GeSe₂ (germanium diselenide) [Ibam], (010) facet
functional: r2SCAN+rVV10
surface energy σ: 0.14 J m⁻²

Ga₂MoO₆ [P4₂/mnm]
functional: r2SCAN+rVV10
volume: 10.2 Å³/atom

Cd₅OS₄ [P2₁], start: HSE06
functional: GW (G0W0@HSE06)
calculated VBM–CBM gap: 2.41 eV

MgZr₃Zn₄ [I4/mmm], (100) facet
functional: DFT (r2SCAN)
vacuum work function: 4.21 eV

BaGd₂NiO₅ [Immm], (010) facet
functional: r2SCAN+U
surface energy σ: 0.98 J m⁻²

Cu₂MnAl Heusler alloy, (211) facet
functional: DFT (r2SCAN)
vacuum work function: 4.29 eV

CaB2C6 [Fmm2]
functional: hybrid DFT (HSE06)
calculated smallest valence-to-conduction band separation at the same k-point: 1.04 eV
density ρ: 2.17 g/cm^3
energy relative to competing phases: 42 meV/atom

monoclinic yttria
functional: G0W0@r2SCAN (with r2SCAN's spin-orbit coupling added)
calculated E_g^dir (G0W0+SOC): 6.46 eV
calculated difference between the direct and fundamental band gaps (G0W0+SOC): 0.22 eV

K₄Zr₅O₁₂ [P3̄m1]
functional: DFT (r2SCAN)
density ρ: 4.34 g/cm^3
energy relative to competing phases: -27 meV/atom
cohesive energy E_c: 6.32 eV atom⁻¹

LiV4O5F7 [P1]
functional: derived from the RPA on the spins' coupling (on r2SCAN+U's orbitals)
remark: too small to rank the orders
E_FM − E_AFM for the lowest antiparallel configuration (RPA): 1 meV per magnetic atom

AgCdInS₃ [Cc], (010) facet
functional: r2SCAN+rVV10
surface energy σ: 0.49 J m⁻²

chalcopyrite silver thiogallate
functional: GW (G0W0@r2SCAN)
calculated VBM–CBM gap: 2.39 eV
experiment: band gap = 2.75 eV (298 K)

kagome-staircase manganese orthovanadate, double counting: fixed, bands: pbesol, kelvin: 600
functional: PBEsol+DMFT at 600 K with a fixed double counting, paramagnetic
PM-state E_gap (DMFT): 2.36 eV
DMFT long-time local moment along one axis in the paramagnetic state, maximum over sites: 4.75 μ_B
largest DMFT instantaneous local moment m_inst along the spin quantisation axis: 4.78 μ_B

BaMgSi [P4/nmm]
functional: DFT (r2SCAN)
volume: 28.4 Å³/atom
experiment: volume = 27.88 Å³/atom (diffraction)

Mo₁₅Se₁₉ [P6₃/m]
functional: DFT (r2SCAN)
formation energy: -0.58 eV atom⁻¹

alpha-germanium telluride [R3m], (011̄5) facet
functional: r2SCAN+rVV10
surface energy σ: 0.38 J m⁻²

NdNi2Bi2 [P4/nmm], (100) surface, no spin
functional: DFT (r2SCAN)
surface energy σ: 0.69 J m⁻²

Sr2Sc2O5 [C2/m]
functional: DFT (r2SCAN)
G: 46 GPa
Young's modulus: 117 GPa

Mg₃NiO₄ [I4/mmm]
functional: r2SCAN+U
density ρ: 4.39 g/cm^3
energy relative to competing phases: -4 meV/atom

CaNdNiO₄ [I4mm], (103) facet
functional: DFT (r2SCAN)
surface energy σ: 1.41 J m⁻²

Li₂VF₅ [C2/c]
functional: r2SCAN+U
density ρ: 3.18 g/cm^3
energy relative to competing phases: 2 meV/atom

FeZn [P4/mmm], (110) facet
functional: DFT (r2SCAN)
vacuum work function: 4.37 eV

SmHO [P4/nmm], light: 405, lifetime: 1, gap: HSE06, bands: semilocal
functional: AMSET (on r2SCAN's bands)
μ_e in the photovoltaic cell: 137.0 cm²/(V s)
μ_p in the cell: 106.3 cm²/(V s)

AlTiTaO₆ [Pc]
functional: DFT (r2SCAN)
density ρ: 6.29 g/cm^3
cohesive energy E_c: 6.90 eV atom⁻¹

calcite-type aluminum orthoborate
functional: a learned potential, Reuss's bound at 300 K, on a structure that the potential relaxed and DFT didn't
Reuss bulk modulus at 300 K from a machine-learning interatomic potential: 218.2 GPa
experiment: bulk modulus = 207.2 GPa (synchrotron powder XRD in a diamond anvil cell at room temperature)

TaMoO₅ [C2/c]
functional: r2SCAN+U
remark: with a gain too small to trust
modulation period of the spiral spin structure: 22 Å
deviation from collinearity of the nearest mutually rotated spins in the spin spiral: 58 °
spin rotation per unit length along the spiral propagation direction: 167 ° per nm

TmNi₂Al₃ [P6/mmm]
functional: DFT (r2SCAN)
formation energy: -0.70 eV atom⁻¹

LiGeBO₄ [I4̄], (100) facet
functional: DFT (r2SCAN)
ionisation energy: 7.70 eV

Cu₂InGaTe₄ [I4̄], (100) facet
functional: r2SCAN+rVV10
surface energy σ: 0.70 J m⁻²

Sr2ZrTiO6 [Fm-3m]
functional: DFT (r2SCAN)
formation energy: -3.50 eV atom⁻¹

BaSrSiO4 [P21/m]
functional: hybrid DFT (HSE06)
calculated VBM–CBM gap: 6.32 eV

NaInSe₂ [R3̄m]
functional: AFQMC on cohesion (against r2SCAN+rVV10)
auxiliary-field quantum Monte Carlo correction to the cohesive energy: -0.08 eV atom⁻¹